First-principles data

[PW91+SOC] Ga2Cu4Hf3 (P-62m): calculated band-gap energy = 0.0 eV
[LDA] Se (P3121), +1% biaxial strain in the (0001) plane: calculated minimum vertical band gap = 0.331 eV; vs experimental value: unstrained Se (P3221): smallest direct gap 1.95 eV (at an unstated temperature)
[PET-OMat-S (machine-learned potential)] Ga5InP6 (P3m1): heat of formation = -0.4 eV atom⁻¹
[RPBE] Ga5Y (P6/mmm): density of states N(E) averaged over approximately E_F ± 0.2 eV = 0.519 states/eV per atom
[PBEsol] cubic ZrSrO3 (Pm-3m), +2% isotropic strain within the (111) plane: effective mass of electrons = 0.48 m_0
[PBE+D4] Cu7AuO4 (C2/m) (remark: doubtful: it includes the strain energy of another functional's geometry): heat of formation = -0.2 eV atom⁻¹
[CHGNet 0.3.0 (machine-learned potential)] ordered Sn0.125Si0.875 (Amm2), -2% isotropic strain within the (001) plane: lowest zone-center optical phonon frequency (negative if imaginary) = 43.71 cm⁻¹
[WC] Ni7Pd (C2/m): net magnetization = 0.6 μB per atom
[vdW-DF2] TiWZn6 (P4/mmm): cell volume per atom = 15 Å³/atom
[PET-OMat-S+D3(BJ) (machine-learned potential)] ordered InP0.2As0.8 (I-4m2), +1.5% isotropic strain within the (001) plane: elastic strain energy = 2.776 meV/atom, mean in-plane stress σ_∥ (positive = tensile) = 1.048 GPa
[MACE-MPA-0 (machine-learned potential)] GeTiCSn (Pmm2) (remark: doubtful: it relaxed to a cell whose proportions differ from the given one's by over 8%): lowest zone-center optical phonon frequency (negative if imaginary) = 62.43 cm⁻¹
[PET-OMAD-S (machine-learned potential)] Re2TaTi (Pmmm): heat of formation = -0.2 eV atom⁻¹